Computed values

According to RS-DDH, Rb2MgMnF6 (rubidium magnesium manganese fluoride) (P4/mmm, no. 123) (remark: not the ground state) has a maximum local spin moment of 4.664 μ_B.

According to r²SCAN, a neutral aluminum-site vacancy (next to 1 As and 3 Sb) in ordered In0.5Al0.5As0.25Sb0.75 (P3m1, no. 156) (32-atom cell) has a maximum local spin moment of 0.089 μ_B.

According to r²SCAN+D3(BJ), KAgRuF6 (potassium silver ruthenium fluoride) (P312, no. 149) has a maximum local spin moment of 1.343 μ_B.

At the r²SCAN+rVV10 level, Ba3LaRu2O9 (barium lanthanum ruthenium oxide) (P63/mmc, no. 194) shows a maximum local spin moment of 0.872 μ_B. Measurements on Ba3LaRu2O9 (P63/mmc) find an ordered moment of 1.4 μB (6-layer polytype, for Ru, 1.6 K, neutron powder diffraction).

At the HSE06 level, Ag2MnSnBr6 (silver manganese tin bromide) (R-3, no. 148) shows a maximum local spin moment of 4.568 μ_B.

According to HSE06, the (010) surface of MnVSb2O8 (Cmmm) (9.8 Å film) has a maximum local spin moment of 3.649 μ_B.

According to HISS, a sheet of FeTa2S6 (iron tantalum sulfide) (C2/m, no. 12) (1 layer) has a maximum local spin moment of 2.220 μ_B.

According to r²SCAN+rVV10, epsilon-iron monosilicide (001) (8.8 Å film) has a maximum local spin moment of 2.532 μ_B.

At the r²SCAN level, Cr2MnZnF8 (chromium manganese zinc fluoride) (C2/m, no. 12) (remark: not the ground state) shows a maximum local spin moment of 4.388 μ_B.

According to r²SCAN, H4Pb2CuO4Cl2 (P4mm) has a maximum local spin moment of 0.671 μ_B.

At the PBEsol level, Gd5Se2O10Br3 (C2/m, no. 12) shows a maximum local spin moment of 6.866 μ_B.

According to TASK, CsMoO3 (cesium molybdenum oxide) (P21/m, no. 11) has a maximum local spin moment of 0.994 μ_B.